Calculated properties

TaPt$_{4}$Al$_{5}$ [P4/mmm] was studied in r2SCAN, where its calculated band-gap energy equals 0.0 eV.
SnMo3S2Te6 [P3m1] was studied in rev-vdW-DF2, where its calculated band-gap energy equals 0.0 eV.
Within HISS, YPdAs$_{2}$ [P4/nmm] is found to have a calculated band-gap energy of 0.0 eV.
La$_{4}$Pt$_{2}$Pd$_{2}$As$_{3}$P [C2] was studied in HSE06, where its calculated band-gap energy equals 0.0 eV.
CsRbCaH$_{4}$ [Cmcm] was studied in HSE06, where its calculated band-gap energy equals 4.1 eV.
Within HSE06, CdHg$_{3}$Zn$_{4}$Se$_{8}$ [P3m1] is found to have a calculated band-gap energy of 0.7 eV.
Within PBEsol, SrRhCuGe$_{2}$ [I$\bar{4}$m2] is found to have a calculated band-gap energy of 0.0 eV.
Within HSE06+D3(BJ), KSbI$_{4}$ [C2/m] is found to have a calculated band-gap energy of 2.0 eV.
TaSn$_{2}$S$_{6}$ [R$\bar{3}$] was studied in LDA, where its calculated band-gap energy equals 0.0 eV.
Within PBEsol+D3, Mg$_{4}$Pb [P$\bar{3}$m1] is found to have a calculated band-gap energy of 0.0 eV.
LiNbO3-type ZnGeO3 [R3c] (at 4.5 GPa) was studied in TPSSh, where its calculated band-gap energy equals 3.2 eV.
KIn$_{3}$Sb$_{2}$Te$_{2}$ [P$\bar{4}$m2] was studied in HSE06, where its calculated band-gap energy equals 0.8 eV.
Within HSE06, silver lanthanum tungstate (LaAgW$_{2}$O$_{8}$) [I$\bar{4}$] is found to have a calculated band-gap energy of 4.8 eV.
Within HSE06, rock-salt indium monoselenide is found to have a calculated band-gap energy of 0.0 eV. Experiment gives InSe (hexagonal) a band gap of 1.32 eV (30 K).
Within HSE06, UBiTe [P4/nmm] ((001) plane strained biaxially by +3%) is found to have a calculated band-gap energy of 0.0 eV.
chalcopyrite zinc germanium phosphide [I$\bar{4}$2d] ((110) biaxial strain, ε$_{∥}$ = -1.5%, ε$_{⊥}$ = 0) was studied in HSE06, where its calculated band-gap energy equals 1.9 eV. In experiments on unstrained ZnGeP2 (I-42d), the band gap is 2.0 eV (single crystal, absorption edge and electroreflectance).